{"formula": "Rb2CuTaS4", "sg": "Fddd, #70", "experimental value": "volume = 28.19 Å³/atom (diffraction)", "xc": "r²SCAN+rVV10", "V/N [Å^3/atom]": 27.3}
{"formula": "La4Pt3", "sg": "I-43d, #220", "xc": "r2SCAN meta-GGA", "V/N [Å^3/atom]": 27.4}
{"formula": "Hf2Nb5Pt", "sg": "P4/mmm, #123", "xc": "r2SCAN meta-GGA", "V/N [Å^3/atom]": 18.4}
{"formula": "BaYAgO3", "sg": "C2/m, #12", "xc": "r2SCAN meta-GGA", "V/N [Å^3/atom]": 16.0}
{"formula": "BaS2", "sg": "I4/mcm, #140", "experimental value": "BaS2 (C2/c): volume = 29.04 Å³/atom (diffraction)", "xc": "r2SCAN meta-GGA", "V/N [Å^3/atom]": 27.8}
{"formula": "NdCoO3", "sg": "R-3c, #167", "experimental value": "NdCoO3 (Pm-3m): volume = 10.72 Å³/atom (diffraction)", "xc": "r2SCAN meta-GGA", "V/N [Å^3/atom]": 10.7}
{"formula": "CdInGaS4", "sg": "R3m, #160", "experimental value": "CdInGaS4 (P3m1): volume = 24.13 Å³/atom (diffraction)", "xc": "HSE06+D3", "V/N [Å^3/atom]": 22.3}
{"formula": "TlSnIF2", "sg": "Cm", "xc": "r2SCAN meta-GGA", "V/N [Å^3/atom]": 26.6}
{"formula": "PrPdCd4", "sg": "P-6m2, #187", "xc": "r2SCAN meta-GGA", "V/N [Å^3/atom]": 22.3}
{"formula": "ilmenite-type LiTaO3", "sg": "R-3", "experimental value": "LiTaO3 (R3c): volume = 10.56 Å³/atom (diffraction)", "xc": "r²SCAN+rVV10", "V/N [Å^3/atom]": 11.0}
{"formula": "KPd2Se3", "sg": "P-3m1, #164", "xc": "r2SCAN meta-GGA", "V/N [Å^3/atom]": 25.8}
{"formula": "MgGa", "sg": "Pm-3m", "experimental value": "MgGa (I41/a): volume = 19.16 Å³/atom (diffraction)", "xc": "r2SCAN meta-GGA", "V/N [Å^3/atom]": 18.6}
{"formula": "Tl2TaNbSe4", "sg": "P-6m2, #187", "xc": "r2SCAN meta-GGA", "V/N [Å^3/atom]": 23.2}
{"formula": "Ni3GaTe2", "sg": "P63/mmc, #194", "xc": "r²SCAN+rVV10", "V/N [Å^3/atom]": 18.1}
{"formula": "ThFe4P12", "sg": "Im-3", "experimental value": "volume = 13.96 Å³/atom (diffraction)", "xc": "r2SCAN meta-GGA", "V/N [Å^3/atom]": 13.9}
{"formula": "SnP", "sg": "P2/m, #10", "xc": "r²SCAN+rVV10", "V/N [Å^3/atom]": 25.4}